Calculated properties

## FeNi (P4/mmm), at the lattice parameters of FePt
PW91 results
net moment: 1.75 μB/atom
experiment: unstrained Fe0.5Ni0.5 (alloy, Fm-3m): saturation moment per atom 1.65 μB (magnetisation)

## ordered AlP0.75As0.25 (Amm2), -3.6% equibiaxial strain in (001), other strain components zero
PW91 results
energy relative to the unstrained cell: 33.67 meV/atom
mean in-plane stress, positive in tension: -7.513 GPa

## ordered Hg0.25Zn0.75S (Cm)
TASK results
calculated band gap: 2.37 eV

## MgZnSSe (P4/mmm)
DFT (LDA) results
remark: doubtful
density of states within about 0.2 eV of the Fermi level: 0.104 states/eV per atom

## KLaTi2O6 (Amm2), at 8 GPa
DFT (r2SCAN) results
calculated smallest direct gap: 2.520 eV

## AlB3P4 (P-6m2)
hybrid DFT (HSE06) results
calculated band gap: 0.95 eV

## HfZrSiGeO8 (Cm)
vdW-DF results
calculated band gap: 3.57 eV

## Si2CN4 (Aea2), +3.6% equibiaxial strain in (001), other strain components zero
PBE+D3(BJ) results
mean electron mass: 1.06 m_e

## Li3Mn5Ag4O12 (C2/m)
PBE+U results
lattice constant a: 5.431 Å
lattice constant b: 8.859 Å
lattice constant c: 12.36 Å
β of the conventional cell: 101.7 °

## CdSeMoO6, two-dimensional crystal
rSCAN results
hole mass (harmonic mean over directions): 2.460 m_e

## AgZn2InSe4 (I-42m)
DFT-PBEsol results
mean electron mass: 0.05 m_e

## Au2CdGeSe4 (I-42m)
DFT (LDA) results
remark: without LO-TO splitting
top optical phonon: 254 cm-1

## BaCu2Se2 (I4/mmm)
DFT-PBEsol results
elastic constant C33: 103.1 GPa
elastic constant C44: 17.80 GPa
Poisson's ratio (Hill average): 0.334
longitudinal speed of sound in a polycrystal: 3.796 km/s
transverse speed of sound in a polycrystal: 1.896 km/s
elastic Debye temperature: 231.1 K

## CSi3 (P3m1), biaxial ε_∥ = -0.5%, (0001) plane
DFT-PBEsol results
volume: 14.5 Å³/atom

## SbCl3 (R-3), external pressure of 1 GPa
GW (G0W0 from PBE) results
calculated smallest direct gap: 4.982 eV

## C15 MgCu2
DFT-PBEsol results
remark: without LO-TO splitting
top optical phonon: 314 cm-1